Simulation summary

α-anhydrous cadmium sulfate ((100) biaxial strain, ε = +2%) was studied in PBE, where its E_strain equals 1.155 meV/atom and its direction-averaged in-plane stress σip (positive for tension) equals 1.026 GPa.
TaTiRu2 in #123 was studied in PBE, where its mean Fermi velocity ⟨vF⟩ equals 3.334 10⁵ m/s.
Sr2NbPbO6 in #123 was studied in PBEsol, where its density ρ equals 6.486 g/cm^3, its mean NN distance equals 2.206 Å, its lattice parameter a equals 4.166 Å, its c equals 8.428 Å and its mean distance between the niobium site and the 6 closest atoms equals 2.027 Å.
dicalcium ruthenate in #64 (-0.75% [010] uniaxial strain) was studied in PBEsol, where its mean atomic volume equals 12 Å3/atom. Experimentally, unstrained Ca2RuO4 (Pbca) has a volume of 12.69 Å³/atom (diffraction).